- CsAl2Br6F (space group Pa-3): r2SCAN cell volume per atom 36.5 Å³/atom
- LiMg3Ti2B12 (space group P6mm, no. 183): r2SCAN cell volume per atom 9.1 Å³/atom
- Ti3N2S2 (space group R-3m, no. 166): r2SCAN cell volume per atom 13.3 Å³/atom
- MnCoGa2 (space group Pnma, no. 62): r2SCAN cell volume per atom 14.3 Å³/atom; vs observed: MnCoGa2 (Fm-3m): volume = 12.47 Å³/atom (diffraction)
- In4Al15BAs20 (space group P1): r2SCAN+rVV10 cell volume per atom 23.1 Å³/atom
- Ru2Si (space group Fm-3m, no. 225): r2SCAN cell volume per atom 14.5 Å³/atom
- La4OsCI2 (space group P-3m1, no. 164): r2SCAN cell volume per atom 29.8 Å³/atom
- chalcopyrite BeSnAs2 (space group I-42d, no. 122): HSE06+D3 cell volume per atom 21.2 Å³/atom
- CaSn3S4 (space group R3, no. 146): r2SCANh cell volume per atom 25.6 Å³/atom
- Li4Bi3 (space group Pmmm, no. 47): vdW-DF3-opt2 cell volume per atom 22.5 Å³/atom
- GeSiAs2 (space group Pnma, no. 62): r2SCAN+rVV10 cell volume per atom 23.6 Å³/atom
- VS (space group Pmmn, no. 59): r2SCAN cell volume per atom 15.9 Å³/atom; vs observed: VS (P63/mmc): volume = 14.21 Å³/atom (diffraction)
- RuTe2 (space group P-31m, no. 162): r2SCAN cell volume per atom 23.5 Å³/atom; vs observed: RuTe2 (Pnnm): volume = 22.66 Å³/atom (diffraction)
- TaNb5Ga2 (space group P-4m2, no. 115): r2SCAN cell volume per atom 17.2 Å³/atom
- CaHfV2O8 (space group I-4, no. 82): r2SCAN cell volume per atom 11.1 Å³/atom
- SrCu2Ge2 (space group I4/mmm): r2SCAN+rVV10 cell volume per atom 18.2 Å³/atom